{"compound": "orthorhombic NpBi2YO8", "space_group": "Cmmm, No. 65", "method": "r2SCAN", "r²SCAN bandgap excluding SOC [eV]": 0.30}
{"compound": "tetragonal Ta2AcCsO7", "space_group": "P4/mmm, No. 123", "method": "r2SCAN", "r²SCAN bandgap excluding SOC [eV]": 2.87}
{"compound": "MoO3", "space_group": "P6/mmm", "experimental value": "MoO3 (α, orthorhombic, Pnma): optical gap 3.1 eV (powder, 298 K, approximate, UV-Vis diffuse reflectance)", "method": "r2SCAN", "r²SCAN bandgap excluding SOC [eV]": 0.23}
{"compound": "GaH4Br", "space_group": "P1", "method": "r2SCAN", "r²SCAN bandgap excluding SOC [eV]": 3.20}
{"compound": "monoclinic RuFeTe4", "space_group": "P2/m, No. 10", "method": "r2SCAN", "r²SCAN bandgap excluding SOC [eV]": 0.43}
{"compound": "ethylene glycol (C2H6O2)", "method": "r2SCAN", "r²SCAN bandgap excluding SOC [eV]": 6.21}
{"compound": "NaCuThTe3", "space_group": "Cmcm", "method": "r2SCAN", "r²SCAN bandgap excluding SOC [eV]": 1.24}
{"compound": "C9H14N4O", "space_group": "P-1", "method": "r2SCAN", "r²SCAN bandgap excluding SOC [eV]": 3.96}
{"compound": "trigonal Ag5CaSbO6", "space_group": "P-31c, No. 163", "method": "r2SCAN", "r²SCAN bandgap excluding SOC [eV]": 0.61}
{"compound": "monoclinic InAg2KF6", "space_group": "P21/c, No. 14", "method": "r2SCAN", "r²SCAN bandgap excluding SOC [eV]": 2.17}
{"compound": "Bi2S3", "space_group": "C2/m", "experimental value": "Bi2S3 (orthorhombic, Pnma): band gap 1.3 eV", "method": "r2SCAN", "r²SCAN bandgap excluding SOC [eV]": 1.47}
{"compound": "monoclinic MoLaO4Cl", "space_group": "C2/m, No. 12", "method": "r2SCAN", "r²SCAN bandgap excluding SOC [eV]": 3.30}
{"compound": "monoclinic K2SiO2N2H4", "space_group": "P21/c, No. 14", "method": "r2SCAN", "r²SCAN bandgap excluding SOC [eV]": 4.67}
{"compound": "triclinic BaLa2TeO8", "space_group": "P-1, No. 2", "method": "r2SCAN", "r²SCAN bandgap excluding SOC [eV]": 3.10}
{"compound": "SnCsIBr2 perovskite", "space_group": "P4/mmm, No. 123", "experimental value": "SnCsIBr2 (alloy, Pm-3m): band gap 1.65 eV (optical absorption onset)", "method": "r2SCAN", "r²SCAN bandgap excluding SOC [eV]": 0.27}
{"compound": "cubic LuNaRb2Cl6", "space_group": "Fm-3m, No. 225", "method": "r2SCAN", "r²SCAN bandgap excluding SOC [eV]": 5.98}
{"compound": "orthorhombic MoMg2SrN4", "space_group": "Pmn21, No. 31", "method": "r2SCAN", "r²SCAN bandgap excluding SOC [eV]": 3.19}
{"compound": "trigonal Hf2TeSe3", "space_group": "P-3m1, No. 164", "method": "r2SCAN", "r²SCAN bandgap excluding SOC [eV]": 0.24}
{"compound": "As2Se2Cl", "space_group": "P-1", "method": "r2SCAN", "r²SCAN bandgap excluding SOC [eV]": 1.69}
{"compound": "RbKNa2S2", "space_group": "P4mm", "method": "r2SCAN", "r²SCAN bandgap excluding SOC [eV]": 3.08}
{"compound": "monoclinic Zn2KBr5", "space_group": "P21/m, No. 11", "method": "r2SCAN", "r²SCAN bandgap excluding SOC [eV]": 3.71}
{"compound": "rhombohedral C12H18MoN6O3", "space_group": "R-3, No. 148", "method": "r2SCAN", "r²SCAN bandgap excluding SOC [eV]": 4.06}
{"compound": "monoclinic HfCe2Sr3N6", "space_group": "C2/m, No. 12", "method": "r2SCAN", "r²SCAN bandgap excluding SOC [eV]": 1.29}
{"compound": "hexagonal Nb3ScS6", "space_group": "P6322, No. 182", "method": "r2SCAN", "r²SCAN bandgap excluding SOC [eV]": 0.37}
{"compound": "monoclinic AuHgKSe2", "space_group": "P2/c, No. 13", "method": "r2SCAN", "r²SCAN bandgap excluding SOC [eV]": 1.51}
{"compound": "monoclinic Y4C7", "space_group": "P21/c, No. 14", "method": "r2SCAN", "r²SCAN bandgap excluding SOC [eV]": 0.84}
{"compound": "orthorhombic AgLaSrTe3", "space_group": "Cmcm, No. 63", "method": "r2SCAN", "r²SCAN bandgap excluding SOC [eV]": 1.33}
{"compound": "triclinic C13H10F2N2O3", "space_group": "P-1, No. 2", "method": "r2SCAN", "r²SCAN bandgap excluding SOC [eV]": 3.46}
{"compound": "trigonal SnGa2F8", "space_group": "P-3m1, No. 164", "method": "r2SCAN", "r²SCAN bandgap excluding SOC [eV]": 3.09}
{"compound": "orthorhombic Cs3Br2F", "space_group": "Cmcm, No. 63", "method": "r2SCAN", "r²SCAN bandgap excluding SOC [eV]": 4.51}
{"compound": "MgHgTe2", "space_group": "I-42d", "method": "r2SCAN", "r²SCAN bandgap excluding SOC [eV]": 1.29}
{"compound": "triclinic C13H12N2O2", "space_group": "P-1, No. 2", "method": "r2SCAN", "r²SCAN bandgap excluding SOC [eV]": 2.51}